Simulation summary

According to DFT-r2SCAN, CuBS in R3m has an electronic permittivity by r2SCAN of 18.29.
According to DFT-r2SCAN, Ba5Nb5O14 in P2/m has a largest atomic moment of 0.43 μB, a magnetisation of 0.00 T, a size of the spin polarisation at Fermi level of 0.00 % and a lead of parallel spins over the best other order of -12 meV per magnetic atom.
At the DFT-r2SCAN level, Re4Mo3Al4NaO27 (2 1 0) in Pmc21 shows a surface energy of 1.00 J/m².
At the DFT-r2SCAN level, Nd2Zn6Ge3 in P-62m shows a volume of 18.6 Å³ per atom. Experimentally, it has a volume of 18.75 Å³/atom (diffraction).
At the DFT-r2SCAN level, Ru2B3 in P63/mmc shows a shear modulus of 192 GPa and a Young's modulus of 477 GPa.
According to DFT-r2SCAN, Pt3Rb2S4 in Fmmm has a bulk modulus of 28 GPa.
According to DFT-HSE06, K2BaCu2O3 in Amm2 (temperature: 300) has a lattice thermal conductivity along c at 300 K by the Boltzmann equation in HSE06 of 1.22 W/(m K).
According to DFT-HSE06, HgMg4S5 in R3m has a formation energy of -1.30 eV per atom.
At the r2SCAN+D4 level, Hf3C2 in P-3m1 shows a formation energy of -0.89 eV per atom.
According to r2SCAN+rVV10, Bi4Pb7Se13 (1 0 -3) in C2/m has a surface energy of 0.49 J/m².
At the DFT-r2SCAN level, Ta4Ir4Rb3CsO24 in Pmm2 (temperature: 300) (remark: without scattering by spins) shows a lattice thermal conductivity in its best direction at 300 K by the Boltzmann equation in r2SCAN of 2.06 W/(m K), a mean lattice thermal conductivity with one isotope of each element at 300 K by the Boltzmann equation in r2SCAN of 1.96 W/(m K), a lattice thermal conductivity along a at 300 K by the Boltzmann equation in r2SCAN of 2.06 W/(m K), a lattice thermal conductivity along b at 300 K by the Boltzmann equation in r2SCAN of 1.96 W/(m K) and a lattice thermal conductivity along c at 300 K by the Boltzmann equation in r2SCAN of 1.85 W/(m K).
According to DFT-HSE06, Al3Mg3N5 in R3m has a theoretical least direct gap of 3.39 eV, a density of 3.03 g/cm³ and an energy above competing phases of 70 meV/atom. Measurements on Al3Mg3N5 (hexagonal) find a density of 3.05 g/cm³.
At the DFT-r2SCAN level, NbCrMnO6 in P312 shows a density of 5.37 g/cm³ and a cohesive energy of 5.74 eV/atom.
At the DFT-r2SCAN level, TiO2 in C2/m shows a density of 3.53 g/cm³, an energy above competing phases of 31 meV/atom and a cohesive energy of 6.75 eV/atom. As measured, TiO2 (phase not stated) has a cohesive energy of 1913 kJ/mol (enthalpy of atomisation at 298.15 K). As measured, TiO2 (tetragonal 4/mmm) has a density of 4250 kg/m³ (single crystal).
At the r2SCAN+U level, Mg15CoO16 in P4/mmm shows a theoretical band gap of 3.39 eV.
At the r2SCAN+U level, CuLuO2 in R-3m shows a magnetic moment of 0.00 μB per atom.
According to r2SCAN+rVV10, NaAlAs4 in Pnma has a theoretical band gap of 0.49 eV.
According to DFT-PBEsol, AlNi2Ti3 in Fd-3m has a formation energy of -0.43 eV per atom.
According to r2SCAN+rVV10, AlVO2(OH)2 in C2/m (temperature: 300) (remark: without scattering by spins) has a lattice thermal conductivity in its best direction at 300 K by the Boltzmann equation in r2SCAN of 62.21 W/(m K), a mean lattice thermal conductivity with one isotope of each element at 300 K by the Boltzmann equation in r2SCAN of 48.95 W/(m K), a lattice thermal conductivity along a at 300 K by the Boltzmann equation in r2SCAN of 25.16 W/(m K), a lattice thermal conductivity along b at 300 K by the Boltzmann equation in r2SCAN of 60.59 W/(m K) and a lattice thermal conductivity along c at 300 K by the Boltzmann equation in r2SCAN of 62.18 W/(m K).
According to DFT-HSE06, Ta3LaO6 in P6322 has a volume of 13.5 Å³ per atom.
According to DFT-r2SCAN, Hf2Ti4Os5Hg in P4/mmm has a phonon-limited resistivity at 300 K of 32.9 μΩ cm.
At the DFT-HSE06 level, Y2WO6 in P212121 shows a theoretical band gap of 5.01 eV.
According to G₀W₀@r2SCAN (with r2SCAN's spin-orbit coupling added), 4H-ZnS in P63mc has a theoretical least direct gap by G0W0 with spin-orbit coupling of 3.69 eV and a theoretical excess of the least direct gap over the band gap by G0W0 with spin-orbit coupling of 0.00 eV.
At the DFT-r2SCAN level, LaPb4NaSe6 (0 0 1) in I41/amd shows a surface energy of 0.28 J/m².
At the r2SCAN+rVV10 level, Tl2ScInS4 in P-3m1 shows a density of 6.22 g/cm³, an energy above competing phases of 2 meV/atom and a cohesive energy of 4.14 eV/atom.
At the rev-vdW-DF2 level, InSbTe in Pnma shows a magnetic moment of 0.00 μB per atom.
According to DFT-r2SCAN, ZnAg2SiO4 in P21/c has a formation energy of -1.61 eV per atom.
According to r2SCAN+rVV10, the (11-2) surface of ScAlBr4Cl2 in C2 has a surface energy of 0.21 J/m².
At the DFT-r2SCAN level, CdPdHf2Mg2B6 in P3m1 shows a shear modulus of 89 GPa and a Young's modulus of 222 GPa.
At the DFT-r2SCAN level, trirutile MgSb2O6 (1 0 1) shows a surface energy of 1.60 J/m².
According to DFT-r2SCAN, CuNdSb2 (1 0 1) in P4/nmm has a surface energy of 0.78 J/m².
At the Boltzmann equation in PET-MAD, on a structure that the potential relaxed and DFT didn't level, Cu6BaO4 in P4122 (temperature: 300) shows a share of the lattice thermal conductivity that is tunnelling between modes at 300 K by the Boltzmann equation in a learned potential of 43.41 %, a share of the heat-carrying phonons' scattering that is by four-phonon collisions at 300 K by the Boltzmann equation in a learned potential of 13.7 %, a free path beyond which half of the heat is carried at 300 K by the Boltzmann equation in a learned potential of 4.6 nm, a lattice thermal conductivity along a at 300 K by the Boltzmann equation in a learned potential of 0.70 W/(m K), a lattice thermal conductivity along b at 300 K by the Boltzmann equation in a learned potential of 0.70 W/(m K) and a lattice thermal conductivity along c at 300 K by the Boltzmann equation in a learned potential of 0.90 W/(m K).